DFT results

Measurements on Ca3SiO (Pnma) find a volume of 20.98 Å³/atom (diffraction).
Q: What does r²SCAN give for Ca3SiO (space group I4/mmm, No. 139) (spin-restricted)?
A: The volume is 20.7 Å³ per atom.

Q: What does r2SCAN+rVV10 give for C2ONBr (space group P-1, No. 2)?
A: The volume is 18.3 Å³ per atom.

Q: What does r2SCAN+rVV10 give for Be2P2O7 (space group C2/m)?
A: The volume is 12.6 Å³ per atom.

Task: estimate the HSE06 result for CdZnO2 (space group P3m1).
Answer: volume 14.0 Å³ per atom

Task: estimate the r²SCAN result for RuAsSe (space group P213, No. 198).
Answer: volume 18.0 Å³ per atom

Measurements on LiFe2F6 (P42nm) find a volume of 11.34 Å³/atom (diffraction).
Q: What does r2SCAN+U give for LiFe2F6 (space group P21, No. 4)?
A: The volume is 11.3 Å³ per atom.

Task: estimate the r²SCAN result for Ca2IrSi2 (space group C2/c, No. 15).
Answer: volume 20.2 Å³ per atom

Task: estimate the r2SCAN+U result for Co3Mn7O16 (space group Pm, No. 6).
Answer: volume 10.2 Å³ per atom

Task: estimate the r2SCAN+U result for Li5Ni13O18 (space group C2/m, No. 12).
Answer: volume 8.8 Å³ per atom

As measured, PdPtF6 (R-3) has a volume of 13.11 Å³/atom (diffraction).
Q: What does r²SCAN give for PdPtF6 (space group R-3, No. 148)?
A: The volume is 13.1 Å³ per atom.

Q: What does r²SCAN give for Hf6CoSb2 (space group P-62m, No. 189)?
A: The volume is 20.4 Å³ per atom.

Task: estimate the r2SCAN+U+rVV10 result for titanium(II) bromide (space group Fd-3m, No. 227).
Answer: volume 27.2 Å³ per atom

Q: What does r²SCAN give for Li6YSb3 (space group Immm, No. 71)?
A: The volume is 21.1 Å³ per atom.

Experimentally, Na4OI2 (I4/mmm) has a volume of 24.67 Å³/atom (diffraction).
Q: What does r2SCAN+rVV10 give for Na4OI2 (space group I4/mmm, No. 139)?
A: The volume is 23.9 Å³ per atom.

Q: What does r²SCAN give for LiMgIrSn (space group F-43m, No. 216)?
A: The volume is 16.2 Å³ per atom.

Task: estimate the r²SCAN result for Pb(OH)3 (space group P1, No. 1).
Answer: volume 10.3 Å³ per atom